{"compound": "In2CoTe4", "space_group": "P-3m1", "method": "HSE06", "calculated band gap [eV]": 0.00}
{"compound": "MgTeO3", "space_group": "Cmc21", "method": "r2SCAN+rVV10", "calculated band gap [eV]": 4.59}
{"compound": "V2O5", "space_group": "Cmm2", "method": "HSE06", "calculated band gap [eV]": 3.09, "expt.": "V2O5 (layered bulk V2O5, Pmmn): optical gap = 2.35 eV (optical measurement from earlier literature)"}
{"compound": "Be4LiBN4", "space_group": "Pmmn", "method": "r2SCAN", "calculated band gap [eV]": 3.66}
{"compound": "CrSeAt", "space_group": "Pmmn", "method": "HSE06", "calculated band gap [eV]": 0.57}
{"compound": "Fe2ZnS4", "space_group": "Pc", "method": "HSE06", "calculated band gap [eV]": 2.24}
{"compound": "MgAg2I4", "space_group": "I-42m", "method": "HSE06", "calculated band gap [eV]": 3.44}
{"compound": "CrMn3Te6", "space_group": "P-31c", "method": "r2SCAN", "calculated band gap [eV]": 0.00}